Q: What does r²SCAN give for rhombohedral Hf₂Nb₃N₅ in R3̄m, No. 166 (remark: doubtful: it includes the strain energy of another functional's geometry)?
A: The ΔEf is -1.39 eV per atom.

Task: estimate the GFN1-xTB (tight binding) result for orthorhombic ZrWS₂ in Pmm2, No. 25 (ε_[010] = -1%, uniaxial) (remark: doubtful: it relaxed to a cell whose proportions differ from the given one's by over 8%).
Answer: atomic volume 18.3 Å3/atom

Q: What does PBEsol give for an atomically thin sheet of ordered Mg₀.₅Cd₀.₅Cl₂ (uniaxial ΔL/L0 = +4% along the in-plane direction orthogonal to a shortest lattice vector)?
A: The lowest Γ-point phonon frequency excluding acoustic modes (imaginary reported as negative) is 68.39 cm⁻¹.

In the lab, unstrained Cs2PtI6 (Fm-3m) shows a volume of 38.59 Å³/atom (diffraction).
Task: estimate the r²SCAN result for Cs2PtI6 in Fm-3m (+2.4% biaxial strain in the (111) plane).
Answer: atomic volume 44.5 Å3/atom

Task: estimate the PBE+U result for cubic Eu₃Co₆Al₂ in Im3̄m, No. 229.
Answer: highest spin moment of any atom 6.800 Bohr magnetons

Q: What does PBE give for TaReS2Te2 in P-6m2?
A: The average DOS within approximately ±0.2 eV of the Fermi level is 0.565 states/eV per atom.

Task: estimate the PBE+rVV10L result for ZrPtS2Se2 in C2/m (+0.5% biaxial strain in the (100) plane).
Answer: calculated bandgap energy 0.00 eV

Task: estimate the LAK result for WMoO4 in P21/c (on the lattice of WVO4).
Answer: net spin moment 0.10 μ_B/atom